Calculated properties

## ordered Sn₀.₂Ge₀.₄Si₀.₄ [No. 8]
GFN1-xTB (tight binding) results
remark: without LO-TO splitting
top zone-centre optical mode: 455 cm-1

## RuCoNi₂Al₄ [No. 166], -0.8% (0001) biaxial strain
revPBE results
magnetic moment: 0.1 Bohr magnetons per atom

## Y₃Sc₃InN₇ [No. 160], -1.5% (0001) biaxial strain
DFT (PBEsol) results
strain perpendicular to the (0001) plane: 0.798 %

## Pt₃TeS₂Se₃, two-dimensional crystal, isotropic in-plane strain of +2%
PBE0@PBE results
E_vac − E_CBM: 4.0 eV

## AuGa₄ [No. 68]
DFT (PBEsol) results
average volume per atom: 18 Å^3/atom

## Ga2AlN3 [Immm], +1% uniaxial strain along [001]
HSE06@PBE results
calculated electronic band gap: 2.5 eV
lab value: Ga2AlN3 (alloy, P63mc): band gap = 4.09 eV (film, photoluminescence peak)

## Na₂CO₃ (sodium carbonate) [No. 12]
r2SCAN meta-GGA results
remark: doubtful
harmonic average of the effective mass of holes over crystal directions: 3.040 mₑ

## MgSnSb₂ [No. 160], lattice fixed to that of MgSnBi₂
r2SCAN+D3(BJ) results
calculated electronic band gap: 0.0 eV

## AlGaO₃ [No. 161], +1% uniaxial deformation along [0001]
DFT (PBEsol) results
average volume per atom: 9 Å^3/atom

## beta-thorium disilicide
r2SCAN+SOC results
E_form: -0.6 eV per atom
lab value: formation enthalpy = -0.6015 eV/atom (hexagonal, 298 K)

## SnSSe [Cm], -2.4% biaxial strain in the (100) plane
PBE+D3(BJ) results
energy difference ΔE with respect to the unstrained lattice: 7.224 meV/atom
average in-plane stress (σxx + σyy)/2 (tensile > 0): -2.067 GPa

## GeBi3InTe7 [P3m1]
rVV10 results
average volume per atom: 34 Å^3/atom

## AlY₆Li [No. 187]
PET-MAD-S 1.6 (machine-learned potential) results
lowest zone-centre optic mode frequency (negative when imaginary): -48.03 cm-1

## D023 HfAl3 [I4/mmm]
DFT (PBEsol) results
DOS within ~0.2 eV of EF: 0.288 states/eV per atom

## BaPd₂CTe [No. 99]
PET-MAD-S 1.6 (machine-learned potential) results
remark: without LO-TO splitting
top zone-centre optical mode: 349 cm-1

## CTi₃O₈ [No. 156]
DFT (PBEsol) results
harmonic average of the effective mass of holes over crystal directions: 1.645 mₑ

## Ba₂CaWO₆ (barium calcium tungstate) [No. 87]
r2SCAN meta-GGA results
remark: doubtful
conduction-band effective mass: 0.87 mₑ

## MgB₂ZrO₆ [No. 148]
DFT (PBE) results
conduction-band effective mass: 2.40 mₑ

## Zn2SbBr [P3m1]
DFT-LDA results
E_form: -0.2 eV per atom

## Co₂PBi [No. 187]
DFT-LDA results
DOS within ~0.2 eV of EF: 0.465 states/eV per atom
mean carrier speed at the Fermi energy: 4.518 10⁵ m/s

## AlB2-type erbium disilicide, -1% (0001) biaxial strain
CHGNet 0.3.0 (machine-learned potential) results
average volume per atom: 19 Å^3/atom

## TiTa [R-3m]
r2SCAN meta-GGA results
remark: doubtful: it includes the strain energy of another functional's geometry
relative energy E_rel (reference: P-6m2 structure): -18.27 meV/atom

## Cu (copper)
AM05 results
elastic constant C44: 95.51 GPa
Voigt-Reuss-Hill Poisson ratio ν_VRH: 0.336
longitudinal wave speed cL in a polycrystal: 5.122 km s⁻¹
S-wave velocity of the polycrystalline material: 2.546 km s⁻¹
Debye temperature from elastic constants: 378.8 K
lab value: C44 = 74.64 GPa (fcc, 300 K, electromagnetic acoustic resonance), Poisson's ratio = 0.35 (fcc), longitudinal speed of sound = 4.7 km/s (polycrystal, 293 K), transverse speed of sound = 2.325 km/s (polycrystal, 295 K), Debye temperature = 320 K (calorimetric)

## Co₂NiCu [No. 187]
EAM (force field) results
Voigt–Reuss–Hill shear modulus: 65.94 GPa
E_VRH: 173.6 GPa
elastic constant C11: 262.9 GPa
elastic constant C12: 135.2 GPa
elastic constant C13: 85.31 GPa
elastic constant C33: 282.8 GPa